DFT results

GW (G₀W₀@r2SCAN) gives Cl on the O site (Cl_O) (4-fold site) in MgCuVO₄ in Cmcm, #63 (1 of 16 replaced) a calculated maximum gap around the Fermi energy of 2.141 eV and a calculated energy gap between occupied and unoccupied states of 2.141 eV.

HISS predicts that a neutral F interstitial in Co2As2O7 in P1 (33-atom cell) (remark: not the ground state; doubtful) has a calculated maximum gap around the Fermi energy of 1.675 eV.

B1WC gives neutral antisite In on the Ga sublattice (In_Ga) (site 1 of 2) in ordered In₀.₇₅Ga₀.₂₅Se in P1, #1 (supercell of 32 atoms) a calculated maximum gap around the Fermi energy of 1.285 eV and a calculated energy gap between occupied and unoccupied states of 1.285 eV.

hybrid DFT (HSE06) gives In₃Ga₅P₇As in Cm, #8 a calculated maximum gap around the Fermi energy of 1.787 eV and a calculated energy gap between occupied and unoccupied states of 1.787 eV.

DD-r2SCANH gives Se on the Si site (Se_Si) in β-Si₃N₄ in P6₃/m, #176 (1 of 12 replaced) a calculated maximum gap around the Fermi energy of 3.143 eV and a calculated energy gap between occupied and unoccupied states of 3.143 eV. Measurements on undoped Si3N4 (amorphous) find a band gap of 5.0 eV (approximate value).

DD-RSH-CAM predicts that a neutral missing Se atom (v_Se) in Cd₂Zn₂S₃Se in P2, #3 (supercell of 32 atoms) (remark: doubtful: the k-mesh, or the interpolation on it, may be too coarse) has a calculated maximum gap around the Fermi energy of 2.760 eV and a calculated energy gap between occupied and unoccupied states of 2.760 eV.

SCAN+rVV10 predicts that a neutral missing Sn atom (v_Sn) in SnSiO₃ in R3̄, #148 (supercell of 30 atoms) has a calculated maximum gap around the Fermi energy of 3.174 eV and a calculated energy gap between occupied and unoccupied states of 0.000 eV.

hybrid DFT (HSE06) gives Ga on the Al site (Ga_Al) in huntite-type YAl₃B₄O₁₂ (1 of 6 replaced) a calculated maximum gap around the Fermi energy of 7.267 eV and a calculated energy gap between occupied and unoccupied states of 7.267 eV. In experiments on undoped YAl3B4O12 (R32), the optical gap is 7.5 eV (ultraviolet transmission cutoff).

r2SCAN+D4 predicts that N on the S site (N_S) (site 2 of 8) in BeCdZn₂S₄ in Cm, #8 (with 6.25% nitrogen) has a calculated maximum gap around the Fermi energy of 2.351 eV and a calculated energy gap between occupied and unoccupied states of 0.000 eV.

hybrid DFT (HSE06) gives a neutral O vacancy (3-fold site) in La4Zr3O12 in R-3 (38-atom cell) a calculated maximum gap around the Fermi energy of 3.048 eV and a calculated energy gap between occupied and unoccupied states of 1.309 eV.

hybrid DFT (HSE06) gives Sn substituting for As in B4P2AsSb in Cm (1 in 4) a calculated maximum gap around the Fermi energy of 1.058 eV and a calculated energy gap between occupied and unoccupied states of 0.000 eV.

hybrid DFT (HSE06) predicts that neutral antisite Al on the Sc sublattice (Al_Sc) (site 1 of 2) in Sc₃InAl₂N₆ in P2/m, #10 (supercell of 24 atoms) has a calculated maximum gap around the Fermi energy of 2.373 eV and a calculated energy gap between occupied and unoccupied states of 2.373 eV.

LMBJ predicts that a neutral Cd self-interstitial (Cdᵢ) in K₂CdAsH in P2₁/m, #11 (supercell of 30 atoms) has a calculated maximum gap around the Fermi energy of 1.681 eV and a calculated energy gap between occupied and unoccupied states of 1.681 eV.

hybrid DFT (HSE06) gives Y substituting for La in CsLaSTe in R3m (1 in 13) a calculated maximum gap around the Fermi energy of 2.297 eV and a calculated energy gap between occupied and unoccupied states of 2.297 eV.

hybrid DFT (HSE06) predicts that YSc₃Al₂N₆ in C2/m, #12 has a calculated maximum gap around the Fermi energy of 1.418 eV and a calculated energy gap between occupied and unoccupied states of 1.418 eV.

r2SCANh predicts that Te substituting for S (site 2 of 4) in Cu2ZnSiS4 in Pc (1 in 16) has a calculated maximum gap around the Fermi energy of 2.762 eV and a calculated energy gap between occupied and unoccupied states of 2.762 eV. In the lab, undoped Cu2ZnSiS4 (orthorhombic, wurtzite-derived, Pmn21) shows a band gap of 3.25 eV.

AM05 predicts that W on the vanadium site (W_V) in MgVO₃ in Cmcm, #63 (1 of 8 replaced) (remark: doubtful: the result may have an error that comes from the set-up or the analysis) has a calculated maximum gap around the Fermi energy of 0.213 eV.

DFT (LDA) gives a neutral missing Y atom (v_Y) in Ca₃Y₃AgS₈ in R3̄m, #166 (supercell of 30 atoms) (remark: doubtful) a calculated maximum gap around the Fermi energy of 0.317 eV.

DFT (LDA) predicts that Zn substituting for Co in a sheet of CoAlCl6 (1 in 4) (remark: doubtful: the result may owe much to the strain of another method's geometry) has a calculated maximum gap around the Fermi energy of 0.627 eV and a calculated energy gap between occupied and unoccupied states of 0.000 eV.

hybrid DFT (HSE06) gives a neutral Al self-interstitial (Alᵢ) in BaSrAl₄O₈ in P3̄1m, #162 (supercell of 42 atoms) a calculated maximum gap around the Fermi energy of 2.523 eV, a calculated energy gap between occupied and unoccupied states of 1.534 eV, a net spin magnetic moment per cell of 1 μB and a highest spin moment of any atom of 0.101 μB.

hybrid DFT (HSE06) gives S substituting for Se in Rb2ZnGeSe4 in I-42m (1 in 16) a calculated maximum gap around the Fermi energy of 2.825 eV and a calculated energy gap between occupied and unoccupied states of 2.825 eV.

DFT (PBEsol) gives In3GaP4 in R3m a calculated maximum gap around the Fermi energy of 0.483 eV and a calculated energy gap between occupied and unoccupied states of 0.483 eV. Experiment gives In0.75Ga0.25P (P63mc) a band gap of 1.6 eV (nanostructure, 10 K, photoluminescence assigned to band-to-band emission).

hybrid DFT (HSE06) predicts that Hg on the Cu site (Hg_Cu) in AgCu₂PS₄ in I4̄2m, #121 (1 of 8 replaced) has a calculated maximum gap around the Fermi energy of 1.847 eV and a calculated energy gap between occupied and unoccupied states of 0.000 eV.

HSE06+D3(BJ) predicts that As on the Se site (As_Se) (site 3 of 4) in ordered Hf₀.₇₅Ti₀.₂₅Se₂ in P3̄m1, #164 (1 of 24 replaced) has a calculated maximum gap around the Fermi energy of 0.206 eV and a calculated energy gap between occupied and unoccupied states of 0.000 eV.

hybrid DFT (HSE06) gives a sheet of ZrTi2Se6 a calculated maximum gap around the Fermi energy of 0.525 eV and a calculated energy gap between occupied and unoccupied states of 0.525 eV.

DFT (r2SCAN) gives Li₂AgInCl₆ in R3, #146 a calculated maximum gap around the Fermi energy of 2.755 eV and a calculated energy gap between occupied and unoccupied states of 2.755 eV.

TM predicts that In₅GaAl₂As₈ in Pm, #6 has a calculated maximum gap around the Fermi energy of 0.435 eV and a calculated energy gap between occupied and unoccupied states of 0.435 eV.

DSH gives ordered Cs₀.₂Rb₀.₈I in Immm, #71 a calculated maximum gap around the Fermi energy of 6.640 eV and a calculated energy gap between occupied and unoccupied states of 6.640 eV.

hybrid DFT (HSE06) gives BeZnSn₂As₄ in I4̄, #82 a calculated maximum gap around the Fermi energy of 1.158 eV and a calculated energy gap between occupied and unoccupied states of 1.158 eV.

revPBE0 predicts that CaTa2O6 in C2/m has a calculated maximum gap around the Fermi energy of 6.672 eV and a calculated energy gap between occupied and unoccupied states of 6.672 eV. As measured, CaTa2O6 (phase not stated) has a band gap of 4.0 eV.

hybrid DFT (HSE06) gives a neutral missing Mg atom (v_Mg) in Mg₂Cd₂HgTe₅ in C2, #5 (supercell of 30 atoms) (remark: doubtful: the run may have ended in a false, metastable or unconverged electronic or spin state) a calculated maximum gap around the Fermi energy of 1.726 eV and a calculated energy gap between occupied and unoccupied states of 0.000 eV.

hybrid DFT (HSE06) gives the neutral He interstitial (Heᵢ) in CsLiZrF₆ in P312, #149 (supercell of 27 atoms) a calculated maximum gap around the Fermi energy of 9.091 eV and a calculated energy gap between occupied and unoccupied states of 9.091 eV.